{"formula": "MoTiC", "sg": "P3m1", "xc": "PET-OMat-S (machine-learned potential)", "single-crystal elastic constant C44 [GPa]": 65.49}
{"formula": "Pt2CoSi6", "sg": "Immm", "xc": "PBE", "remark": "doubtful: it includes the strain energy of another functional's geometry", "formation energy from the elements [eV per atom]": -0.47}
{"formula": "CdSrGeTe4", "sg": "P-42m", "case": "(100) surface plane, 12.6 Å film", "xc": "PBEsol+D3", "electron affinity χ [eV]": 4.80}
{"formula": "Ti3Ga2Be", "sg": "P-3m1", "xc": "PBEsol", "average DOS within approximately ±0.4 eV of the Fermi level [states/eV per atom]": 0.923}
{"formula": "lacunar spinel GaV4S8", "sg": "F-43m", "case": "(001) surface plane, 9.6 Å film", "xc": "LDA", "average DOS within approximately ±0.2 eV of the Fermi level [states/eV per atom]": 0.728, "DOS spin polarization near EF [%]": 12.90, "maximum local spin moment [μ_B]": 0.596}
{"formula": "Cs4PF", "sg": "Pmn21", "case": "(100) surface, 8.5 Å film", "xc": "PBEsol", "mean nearest-neighbor separation [Å]": 2.923, "film thickness (nucleus to nucleus) [Å]": 7.841, "minimum atomic pair distance r_min [Å]": 2.769}
{"formula": "alpha-V2O5", "case": "2D sheet, 1 layer", "observed": "bulk V2O5 (Pmmn): smallest direct gap = 2.3 eV (powder, diffuse reflectance)", "xc": "HSE06", "calculated minimum direct energy gap [eV]": 3.906}
{"formula": "wurtzite AlN", "case": "V_N⁰ defect, 36-atom cell", "observed": "undoped AlN (P63mc): band gap = 6.02 eV", "xc": "PBE+D3(BJ)", "calculated max. energy gap near EF [eV]": 2.747, "calculated gap between the highest occupied and lowest unoccupied levels [eV]": 0.000}